Computed values

ZnLi6Te4 [#186] was studied in r²SCAN+rVV10, where its atomic volume equals 23 Å^3/atom.
TcAs [P-62c] was studied in DFT (r2SCAN), where its atomic volume equals 16 Å^3/atom.
ordered Hf0.5Zr0.5 [#62] was studied in DFT (r2SCAN), where its atomic volume equals 23 Å^3/atom.
Within r²SCAN+rVV10, Hg3CuTe2I3 [#1] is found to have an atomic volume of 35 Å^3/atom.
CaMgAsI [P3m1] was studied in HSE06+D3, where its atomic volume equals 28 Å^3/atom.
NbO2F [Cm] was studied in DFT (r2SCAN), where its atomic volume equals 16 Å^3/atom.
Within DFT (r2SCAN), WNbCsO6 [#46] (ISPIN = 1) is found to have an atomic volume of 16 Å^3/atom.
YP12I3 [P-1] was studied in r²SCAN+rVV10, where its atomic volume equals 25 Å^3/atom.
Th2AuN2 [#164] was studied in DFT (r2SCAN), where its atomic volume equals 21 Å^3/atom.
Sr3H4S5 [#164] was studied in r²SCAN+rVV10, where its atomic volume equals 23 Å^3/atom.
Ba3N4 [#5] was studied in DFT (r2SCAN), where its atomic volume equals 25 Å^3/atom.
CdRb4SbCl3 [#31] was studied in hybrid DFT (HSE06), where its atomic volume equals 38 Å^3/atom.
Li4B3C [#164] was studied in r²SCAN+rVV10, where its atomic volume equals 10 Å^3/atom.
NbWB2 [Amm2] was studied in DFT (r2SCAN), where its atomic volume equals 11 Å^3/atom.
HgLi2S2 [#115] was studied in r²SCAN+rVV10, where its atomic volume equals 19 Å^3/atom.
PdZrRb2As2 [#115] was studied in r²SCAN+rVV10, where its atomic volume equals 27 Å^3/atom.
ordered La3In0.5Ga0.5 [#187] was studied in r²SCAN+rVV10, where its atomic volume equals 31 Å^3/atom.
Within DFT (r2SCAN), MoTi3C4 [#123] is found to have an atomic volume of 10 Å^3/atom.
AlBe2LiS4 [#82] was studied in DFT (r2SCAN), where its atomic volume equals 17 Å^3/atom.
Within DFT (PBEsol), IrCaB2 [#62] is found to have an atomic volume of 12 Å^3/atom.
BiCaBr2 [#166] was studied in rev-vdW-DF2, where its atomic volume equals 35 Å^3/atom.
Within hybrid DFT (HSE06), AlHg2CuTe4 [#121] is found to have an atomic volume of 31 Å^3/atom.
B20 BeAu was studied in DFT (r2SCAN), where its atomic volume equals 13 Å^3/atom. Measurements on it find a volume of 12.71 Å³/atom (diffraction).
Zn2P2Se6 [R-3] was studied in HSE06+D3, where its atomic volume equals 22 Å^3/atom.
Pd2KO3 [#166] was studied in DFT (r2SCAN), where its atomic volume equals 17 Å^3/atom. Experimentally, it has a volume of 16.66 Å³/atom (293 K, diffraction).
Within DFT (r2SCAN), Al8W2Ta [#12] is found to have an atomic volume of 15 Å^3/atom.
Within r²SCAN+rVV10, PbHSCl [#12] is found to have an atomic volume of 22 Å^3/atom.
Rb6OSe2 [P-3m1] was studied in HSE06+D3, where its atomic volume equals 30 Å^3/atom.
Within r²SCAN+rVV10, TaNS [#59] is found to have an atomic volume of 17 Å^3/atom.
Within DFT (r2SCAN), PdK2H5 [#123] is found to have an atomic volume of 16 Å^3/atom.
FrCl3 [#166] was studied in r²SCAN+rVV10, where its atomic volume equals 32 Å^3/atom.
Within DFT (r2SCAN), AlLaSi [#109] is found to have an atomic volume of 23 Å^3/atom.